Within LDA, W2AlC (#194) (-2.25% biaxial strain in the (10-10) plane) is found to have an average DOS within approximately ±0.2 eV of the Fermi level of 0.573 states/eV per atom.
LaPt5Al2 (#139) was studied in LDA+U+SOC, where its average DOS within approximately ±0.2 eV of the Fermi level equals 0.292 states/eV per atom.
In4NAs3 (P3m1) (at 3 GPa) was studied in LDA, where its average DOS within approximately ±0.2 eV of the Fermi level equals 0.101 states/eV per atom.
PtCuPSe2 (#36) was studied in WC, where its average DOS within approximately ±0.2 eV of the Fermi level equals 0.149 states/eV per atom.
Mg2Ge (#129) was studied in AM05, where its average DOS within approximately ±0.2 eV of the Fermi level equals 0.278 states/eV per atom.
Within LDA (VWN), Cu3O (P-31m) is found to have an average DOS within approximately ±0.2 eV of the Fermi level of 0.231 states/eV per atom.
Within PBEsol+SOC, TiV3C2 (#156) is found to have an average DOS within approximately ±0.2 eV of the Fermi level of 0.829 states/eV per atom.
Within r2SCAN+rVV10, PdNi2Ge4 (#166) (+4.5% biaxial strain in the (0001) plane) is found to have an average DOS within approximately ±0.2 eV of the Fermi level of 0.343 states/eV per atom, an E(ε) − E(0) of 47.21 meV/atom and a mean biaxial stress (tension positive) of 10.30 GPa.
Within AM05, Mo (#229) is found to have an average DOS within approximately ±0.2 eV of the Fermi level of 0.620 states/eV per atom, an average v_F of 7.981 10⁵ m/s, a polarization-averaged intraband plasma energy of 8.827 eV and an orientationally averaged ρλ figure of merit of 5.891 10⁻¹⁶ Ω m². Experimentally, it has a plasma energy of 7.5 eV. Experimentally, Mo (Im-3m) has a product of resistivity and mean free path of 7.7 10⁻¹⁶ Ω m² (film, 295 K, by Fuchs' model, Fuchs-Sondheimer fit of resistivity against thickness).
Within SCAN+rVV10, Zr2PdAg3In2 (#115) is found to have an average DOS within approximately ±0.2 eV of the Fermi level of 0.253 states/eV per atom.
Within r2SCAN, RhCuTe4 (#10) (at 8 GPa) is found to have an average DOS within approximately ±0.2 eV of the Fermi level of 0.418 states/eV per atom.
Cu3AsS4 (#215) (-1% uniaxial strain along [110]) was studied in OFR2, where its average DOS within approximately ±0.2 eV of the Fermi level equals 0.309 states/eV per atom, its E(ε) − E(0) equals 0.632 meV/atom and its uniaxial stress (tension positive) equals -0.745 GPa.
Within SCAN+rVV10, Mo2Ti3Mn (#166) (on the lattice of Ta2Ti3Mn) is found to have an average DOS within approximately ±0.2 eV of the Fermi level of 0.981 states/eV per atom.
Within HLE17, Ag2Ga2S3Te (#156) is found to have an average DOS within approximately ±0.2 eV of the Fermi level of 0.294 states/eV per atom.
Within r2SCAN+SOC, Nb2BP (#194) is found to have an average DOS within approximately ±0.2 eV of the Fermi level of 0.265 states/eV per atom.
La2Cr2O3Te2 (#139) was studied in PBEsol+U (remark: not the ground state), where its average DOS within approximately ±0.2 eV of the Fermi level equals 0.115 states/eV per atom, its spin polarisation near the Fermi level equals 100 % and its largest atomic spin magnetic moment equals 3.786 Bohr magnetons.